## Au<sub>2</sub>GeSTe<sub>2</sub> (space group P3m1, #156), in the In<sub>2</sub>GeSTe<sub>2</sub> lattice
M06-SX results
calculated E<sub>gap</sub>: 0.00 eV

## 3R-MoTe2 (space group R3m), at 1.5 GPa
HSE06 results
calculated E<sub>gap</sub>: 1.11 eV
measured: MoTe2 (2H, P63/mmc) at ambient pressure: band gap 1.0 eV

## ZrTaW<sub>8</sub> (space group P-1, #2)
HSE06 results
calculated E<sub>gap</sub>: 0.00 eV

## YNi3Au2 (space group P6/mmm)
HISS results
calculated E<sub>gap</sub>: 0.00 eV

## Cs<sub>2</sub>WO<sub>2</sub>S<sub>2</sub> (space group C2/c, #15), -1.5% isotropic strain within the (001) plane
HSE06 results
calculated E<sub>gap</sub>: 3.64 eV

## post-perovskite magnesium metagermanate (space group Cmcm, #63), -1% isotropic strain within the (010) plane
DD-RSH-CAM results
calculated E<sub>gap</sub>: 6.72 eV
measured: unstrained MgGeO3 (Pbca): optical gap 5.68 eV (polycrystal, 295 K, diffuse reflectance)

## C54 titanium disilicide (space group Fddd, #70), +1% isotropic strain within the (010) plane
MS2 results
calculated E<sub>gap</sub>: 0.00 eV
measured: unstrained TiSi2 (Fddd): band gap 0 eV (a metal, no gap)

## CaZn<sub>2</sub>P<sub>2</sub> (space group P-3m1, #164)
WC results
calculated E<sub>gap</sub>: 0.73 eV

## GaAl<sub>4</sub>N<sub>2</sub>As<sub>3</sub> (space group R3m, #160), -0.75% isotropic strain within the (0001) plane
HSE06 results
calculated E<sub>gap</sub>: 0.00 eV

## dinickel germanide (Ni<sub>2</sub>Ge) (space group P6<sub>3</sub>/mmc, #194)
HISS results
calculated E<sub>gap</sub>: 0.00 eV

## ordered MgBr<sub>0.5</sub>I<sub>1.5</sub> (space group Pm, #6)
HSE06+D3 results
calculated E<sub>gap</sub>: 4.55 eV

## super-Cmcm indium antimonide
HSE12s results
calculated E<sub>gap</sub>: 0.00 eV
measured: InSb (F-43m): band gap 0.16 eV

## CaSnSe<sub>2</sub> (space group P4/mmm, #123)
BEEF-vdW results
remark: doubtful: the gap is so narrow that the bands may be crossed or inverted
calculated E<sub>gap</sub>: 0.11 eV

## TiRhCuAl (space group F-43m, #216)
BEEF-vdW results
calculated E<sub>gap</sub>: 0.00 eV

## TaMoIr<sub>10</sub> (space group C2/m, #12)
OFR2 results
calculated E<sub>gap</sub>: 0.00 eV

## ZrRuSe (space group F-43m, #216)
r2SCAN results
remark: doubtful: the gap is so narrow that the bands may be crossed or inverted
calculated E<sub>gap</sub>: 0.08 eV

## Sc<sub>3</sub>Te<sub>2</sub>Se (space group P-3m1, #164), uniaxial [0001] strain of -4.5%
HSE06 results
calculated E<sub>gap</sub>: 0.00 eV

## CoPdNi<sub>2</sub> (space group P4/mmm, #123)
PBEsol+DMFT results
calculated E<sub>gap</sub>: 0.00 eV

## Ga2Al4P3Sb3 (space group P-4m2)
r2SCAN results
calculated E<sub>gap</sub>: 0.81 eV

## Cd2La2Sb2N (space group I4/mmm), on the lattice of Mg2La2Sb2N
HSE06 results
calculated E<sub>gap</sub>: 0.00 eV

## SrPb4Se2S3 (space group Immm)
HISS results
calculated E<sub>gap</sub>: 1.59 eV

## Na<sub>2</sub>TlInBr<sub>4</sub> (space group P2/m, #10), uniaxial [100] strain of +3%, laterally clamped
HSE06 results
calculated E<sub>gap</sub>: 3.37 eV

## strontium hydride (SrH<sub>2</sub>) (space group Fm-3m, #225)
DSH results
calculated E<sub>gap</sub>: 2.84 eV

## InBP<sub>2</sub> (space group Pmc2<sub>1</sub>, #26)
M06-2X results
calculated E<sub>gap</sub>: 3.00 eV